DFT results

BGa2Ir3 (Pmm2) by HSE -> calculated VBM–CBM gap 0.0 eV
AuCoP (F-43m) by HSE -> calculated VBM–CBM gap 0.0 eV
Al4As4CdS (R3m), +0.5% biaxial strain in the (10-10) plane by r2SCAN0 -> calculated VBM–CBM gap 3.1 eV
ScMnAsO (P4/nmm), +0.5% biaxial strain in the (001) plane by HSE -> calculated VBM–CBM gap 0.0 eV
GeSn2S2Se4 (P3m1), on the lattice of NbSn2S2Se4 by LDA -> calculated VBM–CBM gap 0.0 eV
Ge2La2Se (R-3m), +1.5% shear strain between [0001] and [11-20] by HSE12 -> calculated VBM–CBM gap 0.0 eV
B2CoNi (Amm2), at 4 GPa by HSE -> calculated VBM–CBM gap 0.0 eV
Ba2BiK2Sb (P-4m2), -1.5% biaxial strain in the (100) plane by GGA-PBEsol -> calculated VBM–CBM gap 0.9 eV
AuRbS2Zn (Cmme) by GGA-PBEsol -> calculated VBM–CBM gap 1.7 eV
Al3InPSb3 (R3m), -3% uniaxial strain along [11-20] by HSE -> calculated VBM–CBM gap 0.9 eV
AsI6InNa2 (R3) by r2SCAN+D3(BJ) -> calculated VBM–CBM gap 0.9 eV
COS (R3m), at 4.5 GPa by r2SCANh -> calculated VBM–CBM gap 5.3 eV
B19 TiNi (Pmma) by MS-B86bl -> calculated VBM–CBM gap 0.0 eV; vs expt.: TiNi (austenite, Pm-3m): band gap 0 eV (metallic, no gap)
AlLi2Se4Tl (I-4), -3% biaxial strain in the (001) plane by PBEsol+D3(BJ) -> calculated VBM–CBM gap 1.5 eV
Ga2Al3N5 (R3m), -2.4% biaxial strain in the (0001) plane by evGW0@r2SCAN -> calculated VBM–CBM gap 4.3 eV; vs expt.: Ga2Al3N5 (alloy, P63mc): band gap 5.0 eV (film, 10 K, band-edge photoluminescence peak)
As4SSc4Zn (R3m) by HSE -> calculated VBM–CBM gap 2.0 eV
GaInN2 (R3m) by r2SCAN+SOC -> calculated VBM–CBM gap 0.4 eV; vs expt.: In0.5Ga0.5N (alloy, wurtzite, P63mc): band gap 1.75 eV (film, 295 K, optical absorption)
CsI2K2ORb (I4mm) by rSCAN -> calculated VBM–CBM gap 1.7 eV
TaMo2 (P4/nmm) by HISS -> calculated VBM–CBM gap 0.0 eV
Co2F2OSe2Sr2 (I4/mmm), at 12 GPa by HSE12s -> calculated VBM–CBM gap 0.0 eV
Y2InSbO7 (Ama2), on the lattice of Y2InBiO7 by HSE -> calculated VBM–CBM gap 4.1 eV; vs expt.: unstrained Y2InSbO7 (pyrochlore, Fd-3m): optical gap 2.62 eV
HfZr2S2Se4 (P3m1), +0.75% biaxial strain in the (0001) plane by LDA -> calculated VBM–CBM gap 0.3 eV
BiSb3P4Se4 (P1) by M06-SX -> calculated VBM–CBM gap 1.6 eV
PbMg3SSe3 (Pmm2) by GLLB-SC -> calculated VBM–CBM gap 2.2 eV
BrClGe (Pmn21) by HISS+SOC -> calculated VBM–CBM gap 3.1 eV
Co2Si (Fm-3m), on the lattice of Ir2Si by HSE -> calculated VBM–CBM gap 0.0 eV; vs expt.: unstrained Co2Si (Pnma): band gap 0 eV (metallic, no gap)
GeSn3Ta4 (P-43m) by r2SCAN+rVV10 -> calculated VBM–CBM gap 0.0 eV
FNS (P-421c), at 2 GPa by r2SCAN+D3(BJ) -> calculated VBM–CBM gap 3.7 eV
F6NO2P (Cmmm), at 1.5 GPa by HSE06+D3 -> calculated VBM–CBM gap 5.5 eV
AgB2LiTe4 (I-4) by optB86b-vdW -> calculated VBM–CBM gap 1.4 eV
Al3PdSc2 (R-3m) by HSE -> calculated VBM–CBM gap 0.0 eV
BaMgTe2 (Cmcm) by HSE03 -> calculated VBM–CBM gap 1.9 eV